Computed values

Within PET-MAD-S 1.6 (machine-learned potential), TaW7 (space group P4/mmm) (+1% biaxial strain in the (100) plane) is found to have an average volume per atom of 16.4 Å3/atom. trigonal Al6Te2Se3S (space group P3m1) (+1% biaxial strain in the (0001) plane) was studied in rev-vdW-DF2, where its average volume per atom equals 26.8 Å3/atom. Within DFT (r2SCAN), rhombohedral TaCo3 (space group R-3m) is found to have an average volume per atom of 11.7 Å3/atom. As measured, it has a volume of 12.21 Å³/atom (diffraction). Within DFT-PBEsol, orthorhombic Ti5Zr (space group Amm2) is found to have an average volume per atom of 17.7 Å3/atom.